First-principles data

Crystal  Space group  System  Functional  Remark  Result  experimental value
trigonal Ag2CuAl (11-20)  #156  7.1 Å thin film  EAM (force field)  -  surface energy γ 1.21 J m⁻²  -
trigonal Ca2SbCl (11-20)  #156  9.2 Å thin film  PBE+D3  -  CBM depth below vacuum 2.75 eV  -
3C-SiC  F-43m  (110) surface, 13.9 Å film, hydrogen-capped  DFT (PBE)  -  CBM depth below vacuum 3.38 eV  -
monoclinic IrTe2 (010)  #12  8.0 Å thin film  DFT (PBEsol)  -  mean nearest-neighbour (NN) spacing 2.558 Å; slab thickness between the outermost nuclei 6.263 Å; minimum interatomic distance 2.498 Å  -
tetragonal TiNb2CN2 (110)  #107  6.6 Å thin film  rev-vdW-DF2  -  computed energy gap 0.00 eV  -
Si2GeC  P-4m2  -  GFN1-xTB (tight binding)  -  K_0 125 GPa  -
tetragonal Ba2SnPbO6  #87  -  DFT (PBE)  -  formation energy -1.87 eV/atom  -
orthorhombic CoPt2Ni (110)  #47  4.3 Å thin film  DFT (PBEsol)  -  E_vac − E_F 5.41 eV  -
rhombohedral IrPt  #166  -  DFT-LDA  -  a-axis lattice constant 2.741 Å; unit-cell edge length c 13.28 Å; crystallographic density D_x 22.32 g/cm³; mean nearest-neighbour (NN) spacing 2.721 Å; minimum interatomic distance 2.721 Å  -
monoclinic Nb3Ag  #10  V(Nb)× (site 1 of 2), 32-atom supercell, Nb-rich conditions  PET-OMAD-S (machine-learned potential)  -  ΔE_f 1.86 eV  -
tetradymite (Bi2Te2S)  -  two-dimensional structure, 1-layer  PBE+D3(BJ)  -  cleavage energy E_cl 0.43 J m⁻²  -
GeSiO4  I-4  Al substituting for Si, 1 in 5  DFT (PBE)  -  a-axis lattice constant 5.080 Å; unit-cell edge length c 7.636 Å; mean distance between the dopant and its 4 nearest neighbours 1.764 Å; atomic volume change ΔΩ/Ω_0 3.288 %  -
trigonal NbWS2Se2  #156  -  DFT-LDA  -  density of states N(E) averaged over approximately E_F ± 0.4 eV 0.387 states/eV per atom  -
orthorhombic NiGe  -  -  DFT (PBEsol)  -  cell volume per atom 13.1 Å³/atom  volume = 13.40 Å³/atom (diffraction)
cubic Cs2NiF6 (110)  #225  12.5 Å thin film  PET-OMAD-S (machine-learned potential)  -  surface energy γ 0.15 J m⁻²  -
monoclinic InGaS3  #8  -  r2SCAN+D3(BJ)  doubtful: it includes the strain energy of another functional's geometry  formation energy -0.76 eV/atom  -